Computed values

With SevenNet-0 (machine-learned potential), we obtain for In4NPAs2 (space group R3m) (-1% uniaxial strain along [1-100]) (remark: without LO-TO splitting) a highest optical phonon frequency at Γ of 457 cm-1. Calculations on ZnPb2I6 (space group P-31m) with rev-vdW-DF2 (remark: doubtful: the pseudopotential, basis or grid may have caused an error; without LO-TO splitting) yield a highest optical phonon frequency at Γ of 162 cm-1. Calculations on CoCd4 (space group I4/m) (+2.25% biaxial strain in the (001) plane) with HSE06 (remark: without LO-TO splitting) yield a highest optical phonon frequency at Γ of 196 cm-1. Calculations on Cd3Be2S3Se2 (space group R3m) with PBEsol (remark: without LO-TO splitting) yield a highest optical phonon frequency at Γ of 603 cm-1. With PBEsol, we obtain for chalcopyrite BeSiN2 (space group I-42d) (+2% biaxial strain in the (110) plane) (remark: without LO-TO splitting) a highest optical phonon frequency at Γ of 857 cm-1. Calculations on Zn2SCl2 (space group P-3m1) with r2SCAN+D3(BJ) (remark: without LO-TO splitting) yield a highest optical phonon frequency at Γ of 299 cm-1. With HSEsol, we obtain for Ta5V (space group P4/mmm) (remark: without LO-TO splitting) a highest optical phonon frequency at Γ of 217 cm-1. With HSE06, we obtain for ZnFeCo2 (space group P4/mmm) (remark: doubtful: it relaxed to a cell whose proportions differ from the given one's by over 8%; without LO-TO splitting) a highest optical phonon frequency at Γ of 290 cm-1. Calculations on MgSrO2 (space group P3121) (on the lattice of BaMgO2) with r2SCAN+D3(BJ)-ATM (remark: without LO-TO splitting) yield a highest optical phonon frequency at Γ of 579 cm-1. With HISS, we obtain for Ag2CdSiSeTe3 (space group Cm) (-3.6% biaxial strain in the (100) plane) (remark: without LO-TO splitting) a highest optical phonon frequency at Γ of 420 cm-1. With PET-MAD-S 1.6 (machine-learned potential), we obtain for CdNaRbF6 (space group P312) (remark: without LO-TO splitting) a highest optical phonon frequency at Γ of 456 cm-1. Calculations on CsFr3Br4I4 (space group Amm2) with r2SCAN (remark: without LO-TO splitting) yield a highest optical phonon frequency at Γ of 187 cm-1. With Stillinger-Weber (force field), we obtain for Zn2HgCdS4 (space group R3m) (-4.5% uniaxial strain along [11-20]) (remark: without LO-TO splitting) a highest optical phonon frequency at Γ of 457 cm-1. Calculations on GaPtLa2 (space group Amm2) with r2SCAN (remark: without LO-TO splitting) yield a highest optical phonon frequency at Γ of 154 cm-1. Calculations on SnSiS2Se2 (space group C2) with PBEsol (remark: without LO-TO splitting) yield a highest optical phonon frequency at Γ of 520 cm-1. With PBEsol, we obtain for Ga2NiRh3 (space group P-3m1) (remark: without LO-TO splitting) a highest optical phonon frequency at Γ of 247 cm-1. With PET-MAD-S 1.6 (machine-learned potential), we obtain for Ga3YCa2 (space group P4/mmm) (remark: without LO-TO splitting) a highest optical phonon frequency at Γ of 193 cm-1. With MACE-MPA-0 (machine-learned potential), we obtain for YbNi2Si2 (space group I4/mmm) (remark: without LO-TO splitting) a highest optical phonon frequency at Γ of 341 cm-1. With PET-OMat-S (machine-learned potential), we obtain for MgTi2Pd3 (space group P4/mmm) (remark: without LO-TO splitting) a highest optical phonon frequency at Γ of 255 cm-1. With r2SCAN+D3(BJ), we obtain for CsTiO6I (space group P312) (-2% biaxial strain in the (0001) plane) (remark: without LO-TO splitting) a highest optical phonon frequency at Γ of 715 cm-1. With rVV10, we obtain for Pt5S3Se5Te2 (space group P3m1) (-3% biaxial strain in the (0001) plane) (remark: without LO-TO splitting) a highest optical phonon frequency at Γ of 296 cm-1. With r2SCAN+rVV10, we obtain for WNbSe4 (space group P2/m) (remark: without LO-TO splitting) a highest optical phonon frequency at Γ of 312 cm-1. With MACE-MPA-0 (machine-learned potential), we obtain for NiFeMn2 (space group Pmm2) (at 6 GPa) (remark: without LO-TO splitting) a highest optical phonon frequency at Γ of 271 cm-1. With r2SCAN, we obtain for Ga3AlPAs3 (space group P3m1) (+2% biaxial strain in the (0001) plane) (remark: without LO-TO splitting) a highest optical phonon frequency at Γ of 375 cm-1. With r2SCAN, we obtain for PbCsCO3F (space group P-6m2) (remark: without LO-TO splitting) a highest optical phonon frequency at Γ of 1423 cm-1. When it is measured, the highest zone-centre phonon is 1407 cm⁻¹ (vibrational spectroscopy). Calculations on NbTaMg4N6 (space group Cm) (+0.8% biaxial strain in the (100) plane) with PBEsol (remark: without LO-TO splitting) yield a highest optical phonon frequency at Γ of 835 cm-1. Calculations on Hg3SnSTe3 (space group Pmm2) with PBEsol (remark: without LO-TO splitting) yield a highest optical phonon frequency at Γ of 233 cm-1. With r2SCAN, we obtain for Pt3TaSc2 (space group Immm) (remark: without LO-TO splitting) a highest optical phonon frequency at Γ of 229 cm-1. With PET-MAD-S 1.6 (machine-learned potential), we obtain for V2BC (space group Amm2) (on the lattice of Ti2BC) (remark: without LO-TO splitting) a highest optical phonon frequency at Γ of 634 cm-1. With r2SCAN, we obtain for InAuAt4 (space group I-4) (remark: without LO-TO splitting) a highest optical phonon frequency at Γ of 150 cm-1. With r2SCAN, we obtain for Ga5AlCo4Ir2 (space group I4/mmm) (remark: without LO-TO splitting) a highest optical phonon frequency at Γ of 347 cm-1. Calculations on PdCu2Al (space group F-43m) with PBEsol (remark: without LO-TO splitting) yield a highest optical phonon frequency at Γ of 284 cm-1.